Formula & Symmetry & System & Method & Calculated direct gap Eg,dir [eV] & measured \\
\hline
orthorhombic PbZrO3 (lead zirconium oxide) & Amm2 & - & DFT-PBE & 2.881 & - \\
zinc-blende carborundum & - & +2% uniaxial strain along [110] & GW (G0W0 from PBE) & 5.436 & unstrained SiC (3C, F-43m): smallest direct gap = 6.0 eV (298 K) \\
trigonal Zn2SeTe & P3m1 & - & DFT-PBE & 0.550 & ZnSe0.5Te0.5 (alloy, F-43m): band gap = 2.3 eV \\
ScBAl2N4 & Pm & - & DFT-PBEsol & 2.506 & - \\
tetragonal HfGeO4 (hafnium germanate) & P-4m2 & at 16 GPa & GW (G0W0 from PBE) & 2.586 & - \\
trigonal GeC5 & P3m1 & +2.4% biaxial strain in the (0001) plane & GW (G0W0 from PBE) & 3.498 & - \\
trigonal CdZnO2 & P3m1 & - & r²SCAN+rVV10 & 0.351 & - \\
trigonal GaAl2N3 & P3m1 & +1% uniaxial strain along [0001] & r²SCAN+D3(BJ) & 3.580 & GaAl2N3 (alloy, P63mc): band gap = 4.87 eV (film, optical transmittance and reflectance) \\
CuAu-ordered Ga2PAs & - & +1% uniaxial strain along [001] & HSE06@PBE & 1.881 & GaP0.5As0.5 (alloy, F-43m): smallest direct gap = 2.04 eV (polycrystal, 1e+17 carriers per cm³, 300 K, electroreflectance) \\
TiSiC2 & P3m1 & on the lattice of HfSiC2 & HSEsol & 1.581 & - \\
orthorhombic HfTiO4 (hafnium titanate) & Pmmm & - & DFT-HSE06 & 3.396 & - \\
ZrS2 & P42/nmc & - & HSEsol & 1.635 & - \\